Simulation summary

GeMoSi (space group P3212), under 6 GPa by GGA-PBEsol (remark: without LO-TO splitting) => ω_max(Γ) 371 cm^-1
Br8CaRa2Sr (space group C2/m) by r²SCAN (remark: doubtful) => directionally averaged hole effective mass (harmonic mean) 1.162 m_e
In2SiGeO6 (space group P31m) by GGA-PBEsol => electron band mass 0.27 m_e
hexagonal diamond Si, +1% uniaxial strain parallel to [0001] by GFN1-xTB (tight binding) (remark: without LO-TO splitting) => ω_max(Γ) 436 cm^-1 [experiment: unstrained Si (4-layer polytype, P63/mmc): highest zone-centre phonon = 516 cm⁻¹ (powder, Raman at room temperature)]
Ga2InP3 (space group I-4m2), (001) in-plane biaxial strain of -2.4% by r²SCAN => lowest zone-center optical phonon frequency (negative if imaginary) 74.48 cm^-1, directionally averaged lattice thermal conductivity κL at 300 K 52.04 W m-1 K-1, κL perpendicular to c at 300 K 58.30 W m-1 K-1, mean phonon thermal conductivity κph at 300 K, excluding phonon-isotope scattering 54.57 W m-1 K-1
CaZn3Se3Te (space group R3m) by HSE => electron band mass 0.17 m_e
CCo2RuSc (space group P4/mmm), (001) in-plane biaxial strain of -1% by HSE (remark: doubtful) => lowest zone-center optical phonon frequency (negative if imaginary) 156.5 cm^-1
ordered RhCd0.5Zn1.5 (space group Cmmm) by SevenNet-l3i5 (machine-learned potential) (remark: doubtful: it relaxed to a cell whose proportions differ from the given one's by over 8%) => lowest zone-center optical phonon frequency (negative if imaginary) 67.57 cm^-1
BrCl5GaLuRb2 (space group P1) by GGA-PBEsol => theoretical density 3.594 g cm⁻³, average nearest-neighbor distance 2.754 Å, unit-cell parameter a 7.377 Å, lattice parameter b 7.453 Å, unit-cell edge length c 7.685 Å, mean bond length at the Br site for 2-fold coordination 2.867 Å
Ni4PtZr (space group F-43m), under 2.5 GPa by EAM (force field) (remark: without LO-TO splitting) => ω_max(Γ) 423 cm^-1
Ir6Cd3AlGa2 (space group Cmmm) by rev-vdW-DF2 => density of states within about 0.4 eV of the Fermi energy 0.449 states/eV per atom
Cu6PdRh (space group P4/mmm) by PET-OMat-S (machine-learned potential) => ΔEf 0.0 eV atom⁻¹
SSeTe2Ti2 (space group Pm), keeping the Hf2SSeTe2 lattice by r2SCAN+D3(BJ) => lowest zone-center optical phonon frequency (negative if imaginary) 85.42 cm^-1
alpha-C2Y, uniaxial ε_[110] = +2%, ε⊥ = 0 by r²SCAN => average nearest-neighbor distance 1.677 Å, shortest Y–X distance (X in the first shell) 2.446 Å, maximum first-shell bond length around yttrium 2.729 Å
LiMoO4Rb (space group I-4) by GGA-PBEsol => incompressibility 21 GPa
Pt3Ta2 (space group I4/mmm) by r²SCAN => ΔEf -0.7 eV atom⁻¹
Ga3AlAs2P2 (space group Cmm2) by GGA-PBEsol => cell volume per atom 21 A^3/atom
monoclinic O4WZn, -1% uniaxial strain parallel to [010] by DFT-LDA => strain energy 0.577 meV/atom, uniaxial stress (tension positive) -1.645 GPa
MgCdCa2O4 (space group R3m) by r²SCAN => electron band mass 0.38 m_e
chalcopyrite AlCuTe2, (001) biaxial strain, ε∥ = -2.4%, ε⊥ = 0 by GGA-PBEsol (remark: without LO-TO splitting) => ω_max(Γ) 338 cm^-1
ordered InP0.8Sb0.2 (space group I-4m2) by GGA-PBEsol (remark: without LO-TO splitting) => ω_max(Γ) 314 cm^-1
BaCu2Sn (space group R-3m), keeping the BaAu2Sn lattice by rev-vdW-DF2 => density of states within about 0.2 eV of the Fermi energy 0.345 states/eV per atom, ⟨vF⟩ 6.304 10⁵ m/s
monoclinic Ba2BiO6Ta by DFT-LDA (remark: doubtful: it includes the strain energy of another functional's geometry) => ΔEf -2.9 eV atom⁻¹
D022 TaNi3 (space group I4/mmm) by GGA-PBEsol => cell volume per atom 12 A^3/atom [experiment: volume = 12.26 Å³/atom (diffraction)]